Calculated properties

| compound | space group | system | method | remark | result | measured |
|---|---|---|---|---|---|---|
| rutile germanium dioxide | P42/mnm | - | GGA-PBEsol | - | volume 9 Å³ per atom | volume 9.22 Å³/atom (diffraction) |
| trigonal ordered Hf0.5Ti0.5S2 | P3m1 | - | r2SCAN+D3(BJ) | - | volume 21 Å³ per atom | - |
| trigonal PbSnCSe | P3m1 | - | SCAN | doubtful: the gap is so narrow that the bands may be crossed or inverted | computed smallest direct gap 0.427 eV | - |
| hexagonal CsTaS3 | P63mc | biaxial ε_∥ = +1%, (0001) plane | HSE06@PBE | - | computed band gap 1.3 eV | - |
| trigonal BaSr2Hf3O9 | P-3m1 | - | SevenNet-l3i5 (machine-learned potential) | - | lowest optical phonon at the zone centre (negative if imaginary) -97.25 cm⁻¹ | - |
| NaSnP | P63mc | +1% biaxial strain in the (10-10) plane | PET-OMAD-S (machine-learned potential) | - | volume 25 Å³ per atom | - |
| Ba2TiTaO6 | Fm-3m | - | MACE-MPA-0 (machine-learned potential) | - | lowest optical phonon at the zone centre (negative if imaginary) 117.0 cm⁻¹ | - |
| WTiCN | P-3m1 | +0.75% biaxial strain in the (0001) plane | WC | - | density of states at the Fermi level 0.683 states/eV per atom | - |
| NaCaLaBr6 | P312 | - | PET-MAD-S 1.6 (machine-learned potential) | - | shear modulus (Hill average) 10.99 GPa; Young's modulus (Hill average) 28.52 GPa; elastic constant C11 35.82 GPa; elastic constant C12 17.66 GPa; elastic constant C13 17.75 GPa; elastic constant C33 33.76 GPa | - |
| hcp cadmium | P63/mmc | - | PET-OMat-S (machine-learned potential) | doubtful: it relaxed to a cell whose proportions differ from the given one's by over 8% | volume 23 Å³ per atom | volume 21.59 Å³/atom (diffraction) |
| trigonal MgPb2S2Se | P3m1 | - | HSEsol | - | computed band gap 1.4 eV | - |
| TaNbC | P2/m | +1% biaxial strain in the (001) plane | GGA-PBEsol | - | computed band gap 0.0 eV | - |